DFT results

At the GGA-PBEsol level, monoclinic CNTa₂W₂ (space group P2/m, no. 10) shows a density of states within about 0.4 eV of the Fermi level of 0.445 states/eV per atom. According to PET-OMAD-S (machine-learned potential), Y2GaN3 (space group P-3m1) has a volume of 12.6 Å³ per atom. At the RPBE level, HfSiO4 (space group Cmmm) (remark: doubtful: it includes the strain energy of another functional's geometry) shows a formation energy of -2.59 eV per atom. Experimentally, HfSiO4 (I41/amd) has a formation enthalpy of -2050 kJ/mol, or -3.542 eV/atom (powder, 298 K, drop solution calorimetry). According to r2SCAN+D3(BJ), a nanosheet of Se₂Sn has a lattice constant a of 3.821 Å, a mean distance to the nearest neighbour of 2.712 Å and a height between the outermost atoms of 3.154 Å. According to LDA, a nanosheet of NbSSe (bilayer, parallel stacking, Se over S) has a density of states within about 0.2 eV of the Fermi level of 0.887 states/eV per atom and a binding energy of the two layers of 0.155 J/m². At the LDA level, cubic Rh (space group Fm3̄m, no. 225) shows a volume of 13.3 Å³ per atom. Experiment gives it a volume of 13.75 Å³/atom (diffraction). According to PBE+D3(BJ), a nanosheet of ordered In₀.₅Ga₀.₅S (bilayer, 0° twist, S atop S) (remark: doubtful) has an electron affinity of 4.87 eV. According to GGA-PBE, orthorhombic ordered In₀.₇₅Al₀.₂₅As₀.₅P₀.₅ (space group Pmm2, no. 25) (periodic 2/2 multilayer) has a hole mass (harmonic mean over directions) of 0.084 m_e. At the rev-vdW-DF2 level, a sheet of Si3H (two layers, turned 180°, H over a hollow) shows an electron affinity of 3.94 eV. At the rev-vdW-DF2 level, a sheet of WSeTe (two layers, turned 180°, Se over a hollow) shows a lattice constant a of 3.420 Å, a mean distance to the nearest neighbour of 2.616 Å, a height between the outermost atoms of 10.45 Å and a spacing of the two layers' centres of 6.940 Å. According to r²SCAN, Zr2SO (space group P-6m2) has a volume of 15.0 Å³ per atom. According to MACE-MPA-0+D3(BJ) (machine-learned potential), rhombohedral BaBrCuO₂Sr (space group R3̄m, no. 166) (periodic 2/2 multilayer) has a shear modulus (Hill average) of 14.78 GPa, a Young's modulus (Hill average) of 39.91 GPa, an elastic constant C11 of 65.99 GPa, an elastic constant C12 of 35.16 GPa, an elastic constant C13 of 31.28 GPa and an elastic constant C33 of 70.79 GPa. At the GGA-PBEsol level, monoclinic GeNiPdSi (space group Pm, no. 6) shows a lattice constant a of 5.471 Å, a lattice constant b of 3.393 Å, a lattice constant c of 5.952 Å, a density of 7.990 g/cm³, a mean distance to the nearest neighbour of 2.353 Å and a β of the conventional cell of 90.03 °. According to SevenNet-0 (machine-learned potential), orthorhombic CoGe₂Ni₂PdSi₂ (space group Pmm2, no. 25) (periodic 2/2 multilayer) (remark: doubtful: it relaxed to a cell whose proportions differ from the given one's by over 8%) has a volume of 13.1 Å³ per atom. According to LDA, orthorhombic PbSiTi₂ (space group Pmmm, no. 47) (remark: doubtful: the cell's symmetry or starting geometry may have kept it from a lower structure) has a formation energy of -0.18 eV per atom. At the optB88-vdW level, monoclinic ordered ZnSe₀.₅Te₀.₂₅S₀.₂₅ (space group Pm, no. 6) (periodic 1/1 multilayer) shows a formation energy of -0.61 eV per atom.